AsGaPSb (space group R3m) (lattice fixed to that of GaAlPAs) was studied in r2SCAN, where its electronic density of states near the Fermi level (within about 0.2 eV) equals 0.464 states/eV per atom and its mean Fermi velocity ⟨vF⟩ equals 7.954 10⁵ m/s. InGa4AlN6 (indium gallium aluminum nitride) (space group Cm) (+1% [100] uniaxial strain) was studied in PBEsol, where its calculated E_gap equals 1.71 eV. Experimentally, Si0.5Ge0.5 (diamond-type random alloy, Fd-3m) has a highest zone-centre phonon of 490 cm⁻¹ (film, 300 K, Raman scattering). Within r2SCAN, ordered Si0.5Ge0.5 (space group P21/m) ((001) plane strained biaxially by -2%) (remark: without LO-TO splitting) is found to have a highest phonon wavenumber at q = 0 (without LO–TO splitting) of 505 cm-1. Within r2SCAN, GeN4Sn2 (space group P21/m) is found to have an electron band mass of 0.15 m_0.